Computed values

Crystal  Space group  Case  observed  Theory  Result
Na2PbCdCl6  R3  neutral vacant Na site (site 1 of 2), periodic cell with 30 atoms  -  r2SCAN  total spin magnetic moment of the cell 0.986 μB; highest spin moment of any atom 0.159 μB
zircon-type lanthanum vanadate  -  -  LaVO4 (monoclinic monazite, P21/c): band gap = 3.5 eV (powder)  TM  calculated width of the largest electronic gap close to E_F 3.173 eV; calculated highest occupied to lowest unoccupied eigenvalue gap 3.173 eV